Simulation summary

formula	symmetry	case	method	V/N [A^3/atom]	experiment
SnReTe4	P-6m2, hexagonal	-	rev-vdW-DF2	28.3	-
W3GeSi5	Cm	-1.5% uniaxial strain along [010]	GGA-PBEsol	13.5	-
TaNbRu6	P4/mmm, tetragonal	(100) biaxial strain, ε = -0.75%	GGA-PBEsol	14.2	-
rock salt NbN	-	-	r²SCAN	10.7	volume = 10.52 Å³/atom (diffraction)